First-principles data

| Compound | Symmetry | System | Theory | Theoretical Eg [eV] | experiment |
|---|---|---|---|---|---|
| LaAsS2 | Cm, monoclinic | - | DFT (r2SCAN) | 0.83 | - |
| Sr2InTaO6 | C2/m | - | hybrid DFT (HSE06) | 5.67 | Sr2InTaO6 (P21/c): band gap = 3.84 eV (powder, diffuse reflectance) |
| ordered GaTe0.125Se0.875 | P3m1, trigonal | +1.5% strain applied along the [11-20] axis | PBEsol+D3 | 0.52 | - |
| ordered Ga0.5Al0.5N | Pmmn, orthorhombic | -3% biaxial strain parallel to (100), zero out-of-plane strain | evGW0@PBEsol | 4.06 | - |
| Nb4Zr2C3 | P-3m1, trigonal | using the Ti2Nb4C3 cell parameters | DFT (r2SCAN) | 0.00 | - |
| ZnZr2Mg2 | I4/mmm, tetragonal | - | optB86b-vdW | 0.00 | - |
| YAgSn2S4 | P2/m | +2% uniaxial strain along [001], other dimensions held | hybrid DFT (HSE06) | 1.21 | - |
| Cu3TaTi2 | Pmmm, orthorhombic | using the Ti2TaAl3 cell parameters | DFT (r2SCAN) | 0.00 | - |
| MgAgAs-type PtTiGe | - | - | SCAN | 1.19 | - |
| ordered AlP0.2As0.2Sb0.6 | Imm2, orthorhombic | at 1 gigapascals | DFT (r2SCAN) | 1.25 | - |
| SnSr3O4 | Amm2, orthorhombic | - | evGW0@r2SCAN | 3.40 | - |
| CdAg2GeSeTe3 | Cm, monoclinic | +1% strain applied along the [100] axis | hybrid DFT (HSE06) | 0.59 | - |
| wolframite-type TaScO4 | P2/c, monoclinic | uniaxial [010] strain of -3%, laterally clamped | AK13 | 4.59 | - |
| SrPd2SiP | I4mm | - | DFT-PBEsol | 0.00 | - |
| ScSnRbF6 | P1, triclinic | - | WC | 4.51 | - |
| GaAgSr2 | Fm-3m, cubic | - | PBEsol+SOC | 0.00 | - |
| PdAuY2 | Fm-3m, cubic | - | DFT-PBEsol | 0.00 | - |
| NbLuO4 | C2/m, monoclinic | - | hybrid DFT (HSE06) | 4.90 | - |
| Cu3Pt | R-3m, rhombohedral | - | hybrid DFT (HSE06) | 0.00 | Cu3Pt (disordered fcc (A1), Fm-3m): band gap = 0 eV (metallic, no gap) |
| GeSiC | P3m1, trigonal | at 12 gigapascals | GFN1-xTB (tight binding) | 0.00 | - |
| Rh3Cu | I4/mmm, tetragonal | using the IrRh3 cell parameters | hybrid DFT (HSE06) | 0.00 | - |
| ZrBaAs2O8 | C2/m, monoclinic | using the BaTiAs2O8 cell parameters | DD-r2SCANH | 7.49 | - |
| Pd2Cl5F3 | Cm, monoclinic | -3.6% biaxial strain parallel to (001), zero out-of-plane strain | DFT (r2SCAN) | 0.34 | - |
| PbGe2 | Cm, monoclinic | - | hybrid DFT (HSE06) | 0.00 | - |
| GaIr2Nb | I4/mmm, tetragonal | - | vdW-DF | 0.00 | - |
| Mg2SSe | I-42d | -3% biaxial strain in the (001) plane, other dimensions held | LMBJ | 4.75 | - |
| NbScMg2O6 | Fm-3m, cubic | - | DD-r2SCANH | 3.20 | - |
| Sc2SbTe | P-6m2, hexagonal | using the Sc2SbSe cell parameters | DFT (r2SCAN) | 0.00 | - |
| InGeTe | C2/m, monoclinic | - | DFT-PBEsol | 0.00 | - |
| Mo5Nb3 | P4mm, tetragonal | - | hybrid DFT (HSE06) | 0.00 | - |
| MgRbN3O6 | R3, rhombohedral | - | DD-r2SCANH | 7.09 | - |
| CdTe | R3m, rhombohedral | - | DFT (r2SCAN) | 1.18 | CdTe (F-43m): band gap = 1.5 eV (bulk) |